Within RPBE, PdCaF6 (R-3) is found to have a volume of 14.9 Å³/atom. In experiments on it, the volume is 14.18 Å³/atom (diffraction). Within PBE+D3(BJ), AlB2N3 (P-6m2) is found to have a volume of 10.7 Å³/atom. Within GGA-PBE, SnHfZn4O8 (P2/m) is found to have a ΔH_f of -1.87 eV atom⁻¹. AlIn5P6 (P-4m2) was studied in GFN1-xTB (tight binding), where its B_0 equals 69 GPa.